With HSE06, we obtain for La4N2S3 in C2/c a calculated electronic band gap of 2.58 eV.

Calculations on NaCd2GaSe3S in Cm with HSE06 yield a calculated electronic band gap of 2.19 eV.

With rVV10, we obtain for SrBi2S4 in R-3m a calculated electronic band gap of 0.87 eV.

With HSE06, we obtain for 2H-Si a calculated electronic band gap of 0.99 eV. In experiments on Si (P63/mmc), the optical gap is 1.2 eV (4H, single crystal).

Calculations on Sn3Si5GeC3 in Cm (+1.5% biaxial strain in the (001) plane) with vdW-DF2 yield a calculated electronic band gap of 0.00 eV.

With r²SCAN, we obtain for RbBaSrO6I in R3 (on the lattice of CsBaSrO6I) a calculated electronic band gap of 2.90 eV.

Calculations on AuAg in P4/nmm with HSEsol yield a calculated electronic band gap of 0.00 eV.

With TASK, we obtain for MgZnO2 in P3m1 (2 + 2 superlattice) a calculated electronic band gap of 3.15 eV. In the lab, Mg0.5Zn0.5O (alloy) shows a band gap of 4.5 eV (film).

Calculations on Mg5ZnO6 in P-3m1 (+2.25% biaxial strain in the (0001) plane, other dimensions held) with LDA yield a calculated electronic band gap of 3.33 eV.

With optB88-vdW, we obtain for Sc2PN in R-3m a calculated electronic band gap of 0.00 eV.

With PBE0-1/3+SOC, we obtain for CsRbNa2Zr2O6 in Amm2 a calculated electronic band gap of 6.84 eV.

With TM, we obtain for AgZn2InSe4 in I-42m a calculated electronic band gap of 0.72 eV.

Calculations on LaNi2P2 in I4/mmm (at 7.5 GPa) with r²SCAN yield a calculated electronic band gap of 0.00 eV. When LaNi2P2 (I4/mmm) at ambient pressure is measured, the band gap is 0 eV (a metal, no gap).

Calculations on SrP4 in P2_1/c with HSE06 yield a calculated electronic band gap of 0.92 eV.

With HSE12, we obtain for HfTiAu2 in P4mm (-1.5% biaxial strain in the (001) plane) a calculated electronic band gap of 0.00 eV.

Calculations on Ni2Al3 in P6_3/mmc with MS2 yield a calculated electronic band gap of 0.00 eV.

Calculations on Sb2Se2BrCl in Pm with rMGGAC yield a calculated electronic band gap of 1.48 eV.

With HSE06, we obtain for MgHf2Rh in P4mm (at 6 GPa) a calculated electronic band gap of 0.00 eV.

Calculations on ZnHfN2 in P3m1 (at 5 GPa) with GW (G0W0 from r2SCAN) yield a calculated electronic band gap of 3.31 eV.

With rVV10, we obtain for VSe2 in R3m (at 2 GPa) a calculated electronic band gap of 0.00 eV.

Calculations on Sn2Ge7Si3 in P3m1 with HSE06 yield a calculated electronic band gap of 0.00 eV.

With HSE06, we obtain for Na2PdC2 in P-3m1 (-2.4% uniaxial strain along [0001]) a calculated electronic band gap of 1.50 eV. When unstrained Na2PdC2 (P-3m1) is measured, the smallest direct gap is 2.09 eV (powder, diffuse reflectance).

Calculations on GaCl2Br in C2/m (at 4.5 GPa) with HSE06+D3 yield a calculated electronic band gap of 5.09 eV.

With GW (G0W0 from r2SCAN), we obtain for Ba2SrO3 in Cmcm a calculated electronic band gap of 3.92 eV.

With PBEsol+D3(BJ), we obtain for InPS3Se in P1 (-1.5% uniaxial strain along [001]) a calculated electronic band gap of 2.02 eV.

Calculations on RbIBr2 in R-3m (on the lattice of KIBr2) with r²SCAN yield a calculated electronic band gap of 2.14 eV.

Calculations on HfV3S3Se5 in Pm (on the lattice of HfPt3S3Se5) with HSE06+D3(BJ) yield a calculated electronic band gap of 0.00 eV.

Calculations on ZnSnP2 in P-4m2 (+2% biaxial strain in the (001) plane) with PBEsol yield a calculated electronic band gap of 0.42 eV. Measurements on unstrained ZnSnP2 (I-42d) find a band gap of 1.45 eV (298 K).

Calculations on Hf3Al2B4 in R32 with HSE06 yield a calculated electronic band gap of 0.00 eV.

Calculations on In2Bi2Te5 in P-3m1 with SCAN+rVV10 yield a calculated electronic band gap of 0.00 eV.

With r²SCAN, we obtain for HfMoB4 in Immm a calculated electronic band gap of 0.00 eV.

With OFR2, we obtain for Sc5SbP4 in Immm a calculated electronic band gap of 0.00 eV.